DFT results

MS1 gives Br substituting for Cl in a sheet of CoO8Cl2 (1 in 6) a valence band maximum below the vacuum level of 8.2 eV.

r2SCAN+D3(BJ) predicts that an atomically thin sheet of triclinic Al1 In2 Se3 (P1, no. 1) (layer number N = 1) has a valence band maximum below the vacuum level of 6.2 eV.

WC predicts that the (110) surface plane of monoclinic SrV2O6 (strontium metavanadate) (C2/m, no. 12) (slab thickness = 13.4 Å) has a valence band maximum below the vacuum level of 6.6 eV.

BLYP predicts that a neutral O vacancy defect (site 1 of 3) in a sheet of As2O3 (arsenic trioxide) (20-atom supercell) has a valence band maximum below the vacuum level of 5.0 eV.

SOGGA predicts that the (110) surface plane of tetragonal Cl1 Cs1 F1 (I4/mmm, no. 139) (slab thickness = 9.0 Å) has a valence band maximum below the vacuum level of 5.9 eV.

r2SCAN+D3(BJ)+SOC predicts that the (11-20) surface plane of trigonal Ga1 In2 N1 Sb2 (P3m1, no. 156) (slab thickness = 8.2 Å) has a valence band maximum below the vacuum level of 4.7 eV.

r2SCAN gives the (010) surface of Cd4HgS3Se2 (R3m) (4.2 Å film) a valence band maximum below the vacuum level of 6.0 eV.

HSE06 gives a neutral Sn-on-Ge antisite in a sheet of F8 Ge2 Sn1 (33-atom supercell) (remark: doubtful) a valence band maximum below the vacuum level of 7.7 eV.

r2SCAN gives the (110) surface plane of orthorhombic Sr2SnO4 (strontium orthostannate) (Cmce, no. 64) (slab thickness = 10.4 Å) a valence band maximum below the vacuum level of 5.3 eV.

TASK predicts that an atomically thin sheet of orthorhombic S1 Se3 Sn1 Zr1 (Pmn2_1, no. 31) (N = 2 layers) (remark: doubtful) has a valence band maximum below the vacuum level of 6.3 eV.

HISS+SOC gives the (010) surface of PbCd3S4 (Cm) (10.5 Å film) a valence band maximum below the vacuum level of 6.0 eV.

r2SCAN predicts that the (010) surface plane of monoclinic ordered LiBr0.5I0.5 (Cm, no. 8) (slab thickness = 10.8 Å) has a valence band maximum below the vacuum level of 6.9 eV.

HSE06 gives the (001) surface plane of orthorhombic Br2 Cl2 Cu1 Rb2 (Cmce, no. 64) (slab thickness = 3.6 Å) a valence band maximum below the vacuum level of 6.8 eV.

HISS gives the (100) surface of AgCd2GaSe4 (I-42m) (12.0 Å film) a valence band maximum below the vacuum level of 6.8 eV.

HISS predicts that the (100) surface plane of orthorhombic Ag2 S2 Sn1 Te1 (Cmc2_1, no. 36) (slab thickness = 18.4 Å) has a valence band maximum below the vacuum level of 6.1 eV.

WC gives the (100) surface plane of orthorhombic Ag1 Cs3 F4 (Immm, no. 71) (slab thickness = 4.0 Å) a valence band maximum below the vacuum level of 2.9 eV.

HSE06 gives the (010) surface plane of monoclinic Ag2 Hg1 Se3 Si1 Te1 (Cm, no. 8) (slab thickness = 12.5 Å) a valence band maximum below the vacuum level of 6.1 eV.

PBEsol predicts that the (100) surface of CdSe (Pmmn) (6.5 Å film) has a valence band maximum below the vacuum level of 5.8 eV. Measurements on CdSe (P63mc) find an ionisation energy of 6.62 eV (photoemission).

rev-vdW-DF2 gives the (010) surface plane of monoclinic ordered Cd0.8Zn0.2Te (Cm, no. 8) (slab thickness = 9.0 Å) a valence band maximum below the vacuum level of 5.3 eV.

r2SCAN predicts that the (11-20) surface plane of rhombohedral Mg1 O6 Ti3 (R-3, no. 148) (slab thickness = 5.2 Å) has a valence band maximum below the vacuum level of 4.2 eV.

r2SCAN+D3(BJ) predicts that an atomically thin sheet of monoclinic As3 Bi1 S6 (P2_1/m, no. 11) (layer number N = 1) has a valence band maximum below the vacuum level of 5.5 eV.

rev-vdW-DF2 predicts that the (100) surface plane of tetragonal ordered GaP0.75Sb0.25 (I-42m, no. 121) (slab thickness = 11.2 Å) has a valence band maximum below the vacuum level of 4.9 eV.

r2SCAN gives the (11-20) surface plane of trigonal Cl6 Cs1 Pb1 Tl1 (P312, no. 149) (slab thickness = 10.8 Å) a valence band maximum below the vacuum level of 7.4 eV.

N12 predicts that the (001) surface plane of tetragonal ordered PbS0.2Se0.8 (I4/m, no. 87) (slab thickness = 12.1 Å) has a valence band maximum below the vacuum level of 4.2 eV.

LDA predicts that the (11-20) surface plane of rhombohedral Ag1 La1 Se1 Te1 (R-3m, no. 166) (slab thickness = 11.8 Å) has a valence band maximum below the vacuum level of 4.8 eV.

r2SCAN predicts that the (010) surface plane of double perovskite La2ZnIrO6 (slab thickness = 11.5 Å) has a valence band maximum below the vacuum level of 4.7 eV.

LDA predicts that an atomically thin sheet of hexagonal Br2 F1 Y1 (P6_3/mmc, no. 194) (N = 3 layers) has a valence band maximum below the vacuum level of 7.6 eV.

rVV10 gives an atomically thin sheet of monoclinic ZrS3 (zirconium trisulfide) (P2_1/m, no. 11) (layer number N = 1) a valence band maximum below the vacuum level of 6.1 eV.

HSE06 gives the (100) surface of MgSO4 (I-4) (5.2 Å film) a valence band maximum below the vacuum level of 9.5 eV.

HSE06 predicts that the (11-20) surface plane of trigonal Cd1 Hg2 S4 Zn1 (P3m1, no. 156) (slab thickness = 8.1 Å) has a valence band maximum below the vacuum level of 6.4 eV.

HSEsol predicts that the (001) surface plane of orthorhombic Ca2 Mg1 O3 (Immm, no. 71) (slab thickness = 4.9 Å) has a valence band maximum below the vacuum level of 3.8 eV.

r2SCAN+D3(BJ) predicts that an atomically thin sheet of rhombohedral S2 Sb2 Te1 (R3m, no. 160) (layer number N = 1) (remark: doubtful) has a valence band maximum below the vacuum level of 5.1 eV.